{"formula": "Mg3Ba3SbAs2H3", "sg": "#146", "xc": "DFT-PBEsol", "εs": 15.6}
{"formula": "AuAgW10", "sg": "#12", "xc": "DFT-HSE06", "V/N [Å3/atom]": 16.1}
{"formula": "NaAsS2", "sg": "#166", "xc": "PET-OMat-S (machine-learned potential)", "V/N [Å3/atom]": 20.6, "observed": "NaAsS2 (P21/c): volume = 23.00 Å³/atom (diffraction)"}
{"formula": "GeSi3", "sg": "#9", "case": "-3% strain applied along the [100] axis", "xc": "DFT-PBEsol", "computed bandgap [eV]": 0.00}
{"formula": "GeCO2Cl", "sg": "#12", "xc": "DFT-PBEsol", "εs": 6.9}
{"formula": "Cd4SeTe3", "sg": "#121", "xc": "Stillinger-Weber (force field)", "remark": "without LO-TO splitting", "highest phonon wavenumber at q = 0 (without LO–TO splitting) [cm-1]": 230}
{"formula": "Pb4CaSe3S2", "sg": "#8", "xc": "DFT-PBEsol", "remark": "doubtful", "hole effective mass (harmonic mean over directions) [m0]": 0.325}
{"formula": "ZnRbAs", "sg": "#194", "xc": "DFT-PBEsol", "polycrystalline shear modulus in the Voigt-Reuss-Hill approximation [GPa]": 23.88, "polycrystalline Young's modulus (Hill) [GPa]": 58.31, "C11 [GPa]": 98.39, "C12 [GPa]": 29.49, "C13 [GPa]": 9.50}
{"formula": "AlHBr", "sg": "#71", "case": "with the lattice vectors of TlHBr", "xc": "DFT (LDA)", "mean clamped-ion dielectric constant": 4.759, "long-wavelength index of refraction (isotropic average)": 2.182}
{"formula": "Mg2ZrGeN4", "sg": "Pmn21", "xc": "DFT-PBEsol", "elastic-constant Debye temperature TD [K]": 519.0}
{"formula": "SrHOBr", "sg": "#186", "case": "with the lattice vectors of SrHOCl", "xc": "DFT-PBEsol", "remark": "without LO-TO splitting", "highest phonon wavenumber at q = 0 (without LO–TO splitting) [cm-1]": 3615}
{"formula": "SnTi2Ca2SiO10", "sg": "#5", "case": "biaxial ε∥ = +1.5%, (010) plane", "xc": "rigid-ion Morse (force field)", "remark": "without LO-TO splitting", "highest phonon wavenumber at q = 0 (without LO–TO splitting) [cm-1]": 928}
{"formula": "SnGeSi6", "sg": "#25", "xc": "DFT-HSE06", "computed smallest valence-to-conduction band gap at the same k-point [eV]": 0.858}
{"formula": "AlGaY2", "sg": "#123", "xc": "HSE12s", "minimum optical phonon frequency ω_min at the Γ point (imaginary modes negative) [cm-1]": 109.8}
{"formula": "In4CdP4Se", "sg": "#160", "case": "+1.2% [1-100]/[11-20] shear strain", "xc": "PBE0+SOC", "computed bandgap [eV]": 1.80}
{"formula": "K2P2SO5", "sg": "Imm2", "xc": "DFT-PBEsol", "εs": 4.8}
{"formula": "MgNbNi2", "sg": "P4/mmm", "xc": "HSEsol", "C44 [GPa]": 96.12, "ν (Hill average)": 0.308, "longitudinal sound speed in the polycrystalline material [km s⁻¹]": 5.609, "transverse elastic wave velocity in the polycrystal [km s⁻¹]": 2.957, "elastic-constant Debye temperature TD [K]": 414.7}
{"formula": "In3ZnLaBa", "sg": "#156", "xc": "DFT-HSE06", "transverse elastic wave velocity in the polycrystal [km s⁻¹]": 2.142, "elastic-constant Debye temperature TD [K]": 225.9}
{"formula": "MgCa3O4", "sg": "#65", "case": "-1.6% strain applied along the [001] axis", "xc": "DFT-PBEsol", "minimum optical phonon frequency ω_min at the Γ point (imaginary modes negative) [cm-1]": 156.0, "mean clamped-ion dielectric constant": 3.800, "long-wavelength index of refraction (isotropic average)": 1.949}
{"formula": "Ti4C2SbAs", "sg": "#187", "xc": "DFT-PBEsol", "remark": "without LO-TO splitting", "highest phonon wavenumber at q = 0 (without LO–TO splitting) [cm-1]": 602}
{"formula": "Sr2TeBr2", "sg": "#166", "case": "+0.75% strain applied along the [0001] axis", "xc": "rVV10", "minimum optical phonon frequency ω_min at the Γ point (imaginary modes negative) [cm-1]": 54.35}
{"formula": "MoNi6Zn", "sg": "P4/mmm", "xc": "DFT-HSE06", "remark": "doubtful: the average over energy may be far from the value at the Fermi level itself, and can even change the other way", "DOS within ~0.2 eV of EF [states/eV per atom]": 0.229}
{"formula": "NiAl", "sg": "P213", "xc": "PET-OMAD-S (machine-learned potential)", "remark": "without LO-TO splitting", "highest phonon wavenumber at q = 0 (without LO–TO splitting) [cm-1]": 388}
{"formula": "RuNiLaGe2", "sg": "#119", "xc": "TM", "V/N [Å3/atom]": 17.6}
{"formula": "AuNi3Fe2", "sg": "#123", "xc": "DFT-r2SCAN", "remark": "doubtful: it relaxed to a cell whose proportions differ from the given one's by over 8%", "DOS within ~0.2 eV of EF [states/eV per atom]": 0.675, "spin polarisation near the Fermi level [%]": -61.10, "polycrystalline shear modulus in the Voigt-Reuss-Hill approximation [GPa]": 38.36, "polycrystalline Young's modulus (Hill) [GPa]": 107.6, "C11 [GPa]": 242.9, "C12 [GPa]": 123.1}
{"formula": "ReMoTiS6", "sg": "#8", "case": "pressure: 3 GPa", "xc": "HSE06+D3(BJ)", "DOS within ~0.2 eV of EF [states/eV per atom]": 0.121}
{"formula": "NiCo3Si8", "sg": "#221", "case": "biaxial ε∥ = +1.5%, (110) plane", "xc": "r2SCAN+rVV10", "V/N [Å3/atom]": 12.7}
{"formula": "SnZn4GeO8", "sg": "#12", "xc": "r2SCAN+D3(BJ)", "remark": "doubtful", "hole effective mass (harmonic mean over directions) [m0]": 1.223}
{"formula": "ScHfRuCu", "sg": "F-43m", "xc": "HISS+SOC", "V/N [Å3/atom]": 16.7}
{"formula": "Ru2CuAl6", "sg": "P-3m1", "xc": "PET-OMAD-S (machine-learned potential)", "polycrystalline shear modulus in the Voigt-Reuss-Hill approximation [GPa]": 42.96, "polycrystalline Young's modulus (Hill) [GPa]": 113.8, "C11 [GPa]": 170.7, "C12 [GPa]": 70.31, "C13 [GPa]": 83.27, "C33 [GPa]": 158.5}
{"formula": "wurtzite BiIn", "xc": "DFT-PBEsol", "transverse elastic wave velocity in the polycrystal [km s⁻¹]": 1.420, "elastic-constant Debye temperature TD [K]": 141.0, "observed": "BiIn (P4/nmm): Debye temperature = 139.8 K (calorimetric, low-temperature specific heat)"}
{"formula": "GaZn3Ni3", "sg": "#166", "xc": "HISS", "remark": "without LO-TO splitting", "highest phonon wavenumber at q = 0 (without LO–TO splitting) [cm-1]": 284}